{"compound": "Ti3NbAl2", "space_group": "P-3m1", "method": "r2SCAN", "remark": "the magnetic order is undecided", "largest atomic moment [μB]": 0.08, "magnetisation [T]": 0.01, "size of the spin polarisation at Fermi level [%]": 9, "lead of parallel spins over the best other order [meV per magnetic atom]": 0.0}
{"compound": "Ba2LaCu3O7", "space_group": "Pmmm", "method": "r2SCAN+rVV10", "largest atomic moment [μB]": 0.42, "magnetisation [T]": 0.00, "size of the spin polarisation at Fermi level [%]": 0.00, "lead of parallel spins over the best other order [meV per magnetic atom]": -26}
{"compound": "Sc6SbSe4", "space_group": "Cmcm", "method": "r2SCAN+rVV10", "largest atomic moment [μB]": 0.07, "magnetisation [T]": 0.02, "size of the spin polarisation at Fermi level [%]": 7}
{"compound": "Zr5Au3", "space_group": "P4/mmm", "method": "r2SCAN", "remark": "the magnetic order is undecided", "largest atomic moment [μB]": 0.51, "magnetisation [T]": 0.00, "size of the spin polarisation at Fermi level [%]": 0.00, "lead of parallel spins over the best other order [meV per magnetic atom]": -4}
{"compound": "Mn3Co4Si", "space_group": "I4/mmm", "method": "r2SCAN", "largest atomic moment [μB]": 3.12, "magnetisation [T]": 1.69, "size of the spin polarisation at Fermi level [%]": 99, "lead of parallel spins over the best other order [meV per magnetic atom]": 106}
{"compound": "La2ZnIrO6", "space_group": "P2_1/c", "method": "r2SCAN", "remark": "the magnetic order is undecided", "largest atomic moment [μB]": 0.46, "magnetisation [T]": 0.09, "lead of parallel spins over the best other order [meV per magnetic atom]": 1, "measured": "ordered moment 0.87 μB (monoclinic double perovskite, for Ir, 1.8 K, neutron powder diffraction)"}
{"compound": "GdHg3", "space_group": "P63/mmc", "method": "r2SCAN", "largest atomic moment [μB]": 7.18, "magnetisation [T]": 0.00, "size of the spin polarisation at Fermi level [%]": 0.00, "lead of parallel spins over the best other order [meV per magnetic atom]": -12}
{"compound": "Ba8CrRh7F40", "space_group": "P-1", "method": "HSEsol", "remark": "the magnetic order is undecided", "largest atomic moment [μB]": 2.37, "magnetisation [T]": 0.04}